{"formula": "TiBr3", "sg": "R-3", "case": "sheet, 1 layer", "xc": "DFT-LDA", "magnetic moment per atom [Bohr magnetons per atom]": 0.25}
{"formula": "CdMgO6Zn4", "sg": "No. 8", "case": "neutral Zn vacancy (V_Zn) (site 1 of 4), 36-atom cell, from the pure elements", "xc": "MACE-MPA-0 (machine-learned potential)", "formation enthalpy [eV]": 4.07}
{"formula": "MgCd2ZnHg2O6", "sg": "Cm", "xc": "SevenNet-l3i5 (machine-learned potential)", "VRH shear modulus G [GPa]": 21.02, "VRH-averaged elastic modulus E [GPa]": 58.72, "maximum zone-centre phonon frequency ω_max of the modelled cell [1/cm]": 490.1, "E_mix (ref. MgCd2Zn3O6 and MgCd2Hg3O6, both Cm) [meV per atom]": 5.304, "Poisson's ratio from the Hill-averaged bulk and shear moduli": 0.397, "polycrystalline longitudinal elastic wave velocity vl [km/s]": 4.168}
{"formula": "(110) rocksalt thallium(I) bromide surface", "sg": "No. 225", "case": "4.6 Å film", "xc": "PET-MAD-S 1.6 (machine-learned potential)", "surface energy per unit area [J/m2]": 0.12}
{"formula": "SbScSe2Te", "sg": "No. 160", "xc": "PBE+D3(BJ)", "elastic tensor component C33 [GPa]": 60.72, "elastic tensor component C44 [GPa]": 28.43, "Poisson's ratio from the Hill-averaged bulk and shear moduli": 0.233}
{"formula": "AlBNP", "sg": "No. 24", "xc": "r2SCAN+D3(BJ)", "cell volume per atom [Å³ per atom]": 11.1}
{"formula": "Al2Ga3InN3P3", "sg": "No. 157", "case": "neutral P vacancy (V_P) (next to 1 Al and 3 Ga), 36-atom cell, from the pure elements", "xc": "DFT (PBE)", "formation enthalpy [eV]": 1.24}
{"formula": "(11-20) wurtzite boron phosphide surface", "case": "4.8 Å film", "xc": "HSE06@PBE", "calculated direct band gap [eV]": 1.559, "experiment": "BP (F-43m): smallest direct gap 4.25 eV (film, photo- and electroreflectance)"}
{"formula": "(010) NbO4Ti surface", "sg": "No. 65", "case": "13.6 Å film", "xc": "DFT (PBE)", "work function [eV]": 4.42}
{"formula": "AsGa3Sb2", "sg": "No. 44", "case": "substitutional Si on the Ga site (Si_Ga) (next to 2 As and 2 Sb), 1 in 15", "xc": "DFT (PBEsol)", "unit cell dimension a [Å]": 4.256, "lattice parameter b [Å]": 12.66, "cell parameter along the c axis [Å]": 5.945, "average nearest-neighbor distance at the 4-coordinate dopant site [Å]": 2.534, "lattice volume change on a per-atom basis [%]": 0.225}
{"formula": "Ge2Ni3", "sg": "No. 187", "xc": "DFT (PBEsol)", "electronic density of states near the Fermi level (within about 0.2 eV) [states/eV per atom]": 0.469, "VRH shear modulus G [GPa]": 63.38, "VRH-averaged elastic modulus E [GPa]": 170.2, "elastic tensor component C11 [GPa]": 283.1, "elastic tensor component C12 [GPa]": 166.8, "elastic tensor component C13 [GPa]": 96.31}
{"formula": "GeSb2Te4", "sg": "R-3m", "case": "neutral Te vacancy (next to 3 Ge and 3 Te), 28-atom cell, from the pure elements", "xc": "DFT (PBEsol)", "formation enthalpy [eV]": 0.99}
{"formula": "SbPO4 (antimony phosphate)", "sg": "No. 11", "case": "atomically thin sheet, 1 layer", "xc": "PBE+D3(BJ)", "calculated direct band gap [eV]": 4.453}
{"formula": "Cr2Te3 (chromium(III) telluride)", "sg": "No. 148", "case": "(11-20) facet, 13.5 Å film", "xc": "PET-OMat-S (machine-learned potential)", "surface energy per unit area [J/m2]": 0.49}
{"formula": "YNbO4", "sg": "P2/c", "case": "neutral O vacancy (3-fold site), 24-atom cell", "xc": "DFT (PBEsol)", "maximum displacement of a host atom from its unrelaxed position [Å]": 0.209}
{"formula": "AgAl", "sg": "R-3m", "case": "neutral Ag vacancy, 32-atom cell, Al-rich", "xc": "MACE-MPA-0 (machine-learned potential)", "formation enthalpy [eV]": 0.50}